Simulation summary

With SevenNet-l3i5 (machine-learned potential), we obtain for GaAl2B2N5 (R3m) (R3m order with 0% unlike pairs) an average volume per atom of 9.0 A^3/atom.
With SevenNet-l3i5 (machine-learned potential), we obtain for orthorhombic CoPtB₂ (No. 38) an average volume per atom of 9.5 A^3/atom.
Calculations on orthorhombic PAsO₄ (No. 62) (-3% (100) biaxial strain) with r²SCAN+D3(BJ) yield an average volume per atom of 12.0 A^3/atom. Experimentally, unstrained PAsO4 (Pnma) has a volume of 12.71 Å³/atom (diffraction).
Calculations on monoclinic PdNi₃Si₄ (No. 6) with GFN1-xTB (tight binding) (remark: doubtful: it relaxed to a cell whose proportions differ from the given one's by over 8%) yield an average volume per atom of 14.4 A^3/atom.
With SevenNet-0 (machine-learned potential), we obtain for fcc Ni an average volume per atom of 10.8 A^3/atom. In the lab, it shows a volume of 10.94 Å³/atom (293 K, diffraction).
With GFN1-xTB (tight binding), we obtain for GeSi7 (Cmm2) (at 1.5 GPa) an average volume per atom of 23.0 A^3/atom.
Calculations on tetragonal HfWO₅ (No. 107) with PBE yield an average volume per atom of 19.7 A^3/atom.
Calculations on monoclinic ScInAl₄N₆ (No. 8) (+3% (001) biaxial strain) with PBE yield an average volume per atom of 12.4 A^3/atom.
With PBE, we obtain for monoclinic IrAgCdSn (No. 4) (-0.8% (100) biaxial strain) an average volume per atom of 19.1 A^3/atom.
Calculations on CuAu-ordered GaAs₀.₅P₀.₅ with PBE yield an average volume per atom of 22.3 A^3/atom.
Calculations on tetragonal In₂Se (No. 139) with SevenNet-l3i5 (machine-learned potential) (remark: doubtful: it relaxed to a cell whose proportions differ from the given one's by over 8%) yield an average volume per atom of 34.7 A^3/atom.
Calculations on Ga4Cl7 (R-3m) (at 4 GPa) with PBEsol yield an average volume per atom of 21.9 A^3/atom.
With MACE-MPA-0+D3(BJ) (machine-learned potential), we obtain for rhombohedral ScGa₂AlO₆ (No. 146) an average volume per atom of 9.9 A^3/atom.
With PBE+D3(BJ), we obtain for hexagonal NbSnSe₂Te₂ (No. 187) (external pressure of 3 GPa) an average volume per atom of 23.6 A^3/atom.
With PBEsol, we obtain for L12 TaCo3 (Pm-3m) an average volume per atom of 11.5 A^3/atom. As measured, it has a volume of 12.36 Å³/atom (diffraction).
With PBE, we obtain for TaSiC2 (P3m1) (P3m1 order with 25% unlike pairs) an average volume per atom of 12.4 A^3/atom.
With PBEsol, we obtain for monoclinic ordered ScIn₀.₅Ga₀.₅BN₃ (No. 5) an average volume per atom of 11.2 A^3/atom.
With PBEsol, we obtain for orthorhombic RuTaO₄ (No. 65) an average volume per atom of 11.1 A^3/atom.
With r2SCAN, we obtain for orthorhombic KAlSTe (No. 25) an average volume per atom of 32.2 A^3/atom.
Calculations on trigonal Ti₄In₂CO (No. 164) (-1.5% (0001) biaxial strain) with PBEsol yield an average volume per atom of 14.1 A^3/atom.
Calculations on cubic NaI (No. 225) (-0.5% (111) biaxial strain) with TPSS yield an average volume per atom of 34.2 A^3/atom. In experiments on unstrained NaI (Fm-3m), the volume is 33.90 Å³/atom (diffraction).
With PBEsol, we obtain for tetragonal Li₃Sb (No. 123) an average volume per atom of 17.9 A^3/atom. Experimentally, Li3Sb (Fm-3m) has a volume of 17.64 Å³/atom (diffraction).
With PBEsol, we obtain for monoclinic In₂GeSiO₇ (No. 8) (-2.25% (001) biaxial strain) an average volume per atom of 12.2 A^3/atom.
With PET-OMAD-S+D3(BJ) (machine-learned potential), we obtain for trigonal ordered GaTe₀.₂₅Se₀.₂₅S₀.₅ (No. 156) an average volume per atom of 22.8 A^3/atom.
Calculations on SnSiO4 (Cmmm) with MACE-MPA-0 (machine-learned potential) yield an average volume per atom of 10.2 A^3/atom.
Calculations on CuNbP2 (R-3m) with PET-MAD-S 1.6 (machine-learned potential) (remark: doubtful: it relaxed to a cell whose proportions differ from the given one's by over 8%) yield an average volume per atom of 15.5 A^3/atom.
Calculations on cubic MgPb₂TeO₆ with PBEsol yield an average volume per atom of 12.7 A^3/atom. As measured, it has a volume of 12.72 Å³/atom (diffraction).
Calculations on trigonal In₂GaAs₃ (No. 156) with PET-OMat-S+D3(BJ) (machine-learned potential) yield an average volume per atom of 26.7 A^3/atom.
With PBEsol, we obtain for trigonal PdNiSi (No. 156) (+1.5% axial strain in the [1-100] direction) an average volume per atom of 12.6 A^3/atom.
Calculations on rhombohedral ordered Si₀.₅Ge₀.₂₅Sn₀.₂₅ (No. 160) with PET-OMat-S (machine-learned potential) yield an average volume per atom of 24.7 A^3/atom.
With PBE, we obtain for rhombohedral ordered AlP₀.₅Sb₀.₅ (No. 166) an average volume per atom of 19.9 A^3/atom.
With EAM (force field), we obtain for rhombohedral AgCu₃Al (No. 160) an average volume per atom of 14.2 A^3/atom.